* rock-salt barium sulphide: LDA mean atomic volume 31.0 Å3/atom [experiment: volume 32.58 Å³/atom (diffraction)]
* CaIr2In2 (I4/mmm), +3% uniaxial strain along [001]: vdW-DF-C09 calculated band gap 0.00 eV